DFT results

Within PBE+D3(BJ), a sheet of MoSSe (P63mc) (3 layers) is found to have an average distance from each atom to its closest neighbor of 2.445 Å, a thickness t measured between outermost atomic centres of 15.68 Å and an average interlayer distance d of 6.218 Å.
Within PBE+D3(BJ), a sheet of HfSnS2Se2 (Cm) (1 layer) is found to have a cleavage energy of 0.35 J/m2.
The (111) surface of SrH2 (Fm-3m) (16.9 Å film) was studied in PBE, where its surface energy equals 0.30 J/m2.
C2Li4OS5 (P1, #1) was studied in PBEsol (remark: doubtful: the cell and its end members may not have kept one structure), where its alloy formation enthalpy from the C2/c parent compounds Li2CO3 and Li2CS3 equals 16.14 meV per atom.
The (001) surface of rock-salt hafnium monocarbide (d_slab = 4.7 Å) was studied in PBE, where its density of states within about 0.2 eV of the Fermi energy equals 0.127 states/eV per atom.
A 2D form of CaClF was studied in PBE (remark: doubtful), where its electron affinity χ equals 2.66 eV.
Within PBEsol, Ba substituting for La in La2BiO2 (I4/mmm) (1 in 10) (remark: doubtful) is found to have a density of states within about 0.4 eV of the Fermi energy of 0.172 states/eV per atom.
Within PET-OMat-S (machine-learned potential), Fe2NNiO (I4mm, #107) (remark: doubtful: it relaxed to a cell whose proportions differ from the given one's by over 8%; without LO-TO splitting) is found to have a highest optical phonon frequency at Γ of 556 cm^-1.
A (010)-oriented film of calcium fluoride (t ≈ 8 Å, outermost F atoms replaced with Br) was studied in PBE, where its average distance from each atom to its closest neighbor equals 2.372 Å, its thickness t measured between outermost atomic centres equals 8.639 Å and its substituent–host NN distance in the slab equals 2.729 Å.
The (110) surface of Pb2SSe (P4/mmm, #123) (d_slab = 9.0 Å) was studied in PBEsol, where its ionization energy equals 4.36 eV.
A 2D form of orthorhombic antimony(III) selenide (1-layer) was studied in rev-vdW-DF2, where its electron affinity χ equals 4.59 eV. In the lab, Sb2Se3 (Pnma) shows an electron affinity of 4.15 eV.
rock-salt ScN (Fm-3m) was studied in AM05, where its density of states within about 0.2 eV of the Fermi energy equals 0.031 states/eV per atom.
Within PBE, Mo2CoS4 (C2/m) is found to have a mean atomic volume of 15.2 A^3/atom. Measurements on it find a volume of 15.82 Å³/atom (diffraction).
Within r2SCAN+rVV10, neutral V_Sn (site 2 of 3) in Ge4SiSn3 (Cm, #8) (32-atom supercell, elemental reference states) (remark: doubtful: it includes the strain energy of another functional's geometry) is found to have a formation energy E_f of 2.10 eV.
Within PBEsol, the (100) surface of SiSn (Pmma, #51) (slab thickness 8.5 Å, H-passivated) is found to have a WF of 4.09 eV.
Within RPBE, the (110) surface of aluminum arsenide (d_slab = 10.1 Å) is found to have an ionization energy of 5.12 eV. Experiment gives AlAs (F-43m) an ionisation energy of 6 eV.